DFT results

OFR2 gives BaYPt2 (space group P4/mmm) a volume of 23.7 Å³/atom.

DFT-r2SCAN gives C1 Ge3 Pb2 (space group #44) (remark: without LO-TO splitting) a top optical phonon of 608 cm-1.

DFT-r2SCAN predicts that VFe4AlPb2 (space group R-3m) (remark: doubtful: the gap is so narrow that the bands may be crossed or inverted) has a calculated band gap of 0.10 eV.

DFT-HSE06 gives Cd2 Mg1 Se1 Te2 (space group #8) (under an applied pressure of 4 GPa) a calculated smallest direct gap of 2.173 eV.

PET-OMAD-S (machine-learned potential) predicts that Ti2W (space group I4/mmm) has an energy of formation of 0.04 eV/atom.

PBEsol+SOC gives Heusler TiCo2Sn a density of states within about 0.2 eV of the Fermi level of 0.386 states/eV per atom, a largest spin moment on one atom of 1.039 μB and a largest orbital moment on one atom, in size of 0.039 μB. Experiment gives TiCo2Sn (Fm-3m) an ordered moment of 1.03 μB (for Co, Moment per Co).

DFT-PBEsol predicts that Fe5 S4 (space group #87) has an elastic constant C13 of 106.7 GPa, an elastic constant C33 of 281.5 GPa, an elastic constant C44 of 88.35 GPa, a largest spin moment on one atom of 0.944 μB, a Poisson's ratio (Hill average) of 0.294 and a longitudinal speed of sound in a polycrystal of 6.375 km/s.

DFT-PBEsol gives Au1 In1 Sn1 (space group #186) a resistivity times mean free path, ρλ (along c) of 12.32 10⁻¹⁶ Ω m².

DFT-r2SCAN gives Lu3Se2SF3 (space group R32) a hole mass (harmonic mean over directions) of 0.529 m_e.

SCAN gives fluorite-type purple plague a density of states within about 0.2 eV of the Fermi level of 0.290 states/eV per atom and a mean Fermi velocity of 11.40 10⁵ m/s.

DFT-PBEsol predicts that In4AlGaN6 (space group Pm) has a lowest optical phonon at the zone centre (negative if imaginary) of 76.62 cm⁻¹.

DFT-PBEsol gives LaPdSn2Si (space group I4mm) a bulk modulus of 89 GPa.

WC gives Ir1 La1 Sb1 (space group #194) a density of states within about 0.2 eV of the Fermi level of 1.005 states/eV per atom.

DFT-r2SCAN predicts that La1 O5 Pd2 Y1 (space group #6) has a mean electron mass of 1.40 m_e.

PET-OMat-S (machine-learned potential) gives In4Ga3AlSb8 (space group P-4m2) a volume of 33.2 Å³/atom.

r2SCAN+rVV10+SOC predicts that Au2 La1 P2 Sr1 (space group #164) (-1.2% uniaxial deformation along [11-20]) has a calculated band gap of 0.00 eV.

DFT-r2SCAN gives double perovskite strontium aluminum tantalate (under biaxial strain of +1% in the (110) plane) (remark: without LO-TO splitting) a top optical phonon of 852 cm-1.

r2SCAN+D3(BJ) gives S2 Se2 Te1 Ti1 (space group #2) (under biaxial strain of +3.6% in the (100) plane) (remark: without LO-TO splitting) a top optical phonon of 312 cm-1.

SOGGA gives Na5 P1 S1 (space group #123) (remark: doubtful) a mean electronic relative permittivity of 6.336 and a long-wavelength refractive index (mean over directions) of 2.517.

AK13 predicts that half-Heusler NbIrGe has a birefringence (extraordinary less ordinary index) of 0.000.

DFT-r2SCAN predicts that Fr2CsK3I6 (space group C2/m) has a volume of 52.4 Å³/atom.

DFT-r2SCAN predicts that In1 Ir2 Zr1 (space group #139) has a resistivity from phonons at 300 K (in the basal plane) of 40.01 μΩ cm, a resistivity from phonons at 300 K (along c) of 3.474 μΩ cm, an electron-phonon coupling constant λ of 0.189 and an electrons' mean free path at 300 K of 19.33 nm.

DFT-PBEsol predicts that MnSi2 (space group P6222) has an energy of formation of -0.39 eV/atom.

DFT (LDA) gives F6 Li1 Lu1 Rb2 (space group #225) a lowest optical phonon at the zone centre (negative if imaginary) of 78.42 cm⁻¹.

DFT-r2SCAN gives Al2 Ir1 Ru3 Ti2 (space group #123) an energy of formation of -0.91 eV/atom.

DFT-r2SCAN predicts that IrSnTe4 (space group C2/m) (remark: without LO-TO splitting) has a top optical phonon of 171 cm-1.

DFT (LDA) predicts that Sb4 Se3 (space group #62) has a mean electron mass of 0.17 m_e.

DFT-r2SCAN gives La2ScInN4 (space group P4/mmm) (on the lattice of Y2ScInN4) a mean distance to the nearest neighbour of 2.373 Å and a mean distance from the La site to its 6 nearest neighbours of 2.380 Å.

SCAN+rVV10 gives SrPb2SnO (space group P4/mmm) a volume of 25.1 Å³/atom.

GW (G0W0@HSE06) gives Al1 Ga1 S2 Se1 (space group #8) (under biaxial strain of +0.5% in the (100) plane) a calculated smallest direct gap of 3.750 eV.

MACE-MPA-0 (machine-learned potential) predicts that ordered Ga0.2Al0.8Sb (space group #82) has an elastic constant C44 of 33.57 GPa, a Poisson's ratio (Hill average) of 0.293, a Vickers hardness (empirical estimate) of 3.833 GPa, a longitudinal speed of sound in a polycrystal of 4.453 km/s, a transverse speed of sound in a polycrystal of 2.410 km/s and an elastic Debye temperature of 258.1 K.

vdW-DF2 gives In1 O3 Sc1 (space group #31) an energy of formation of -2.62 eV/atom.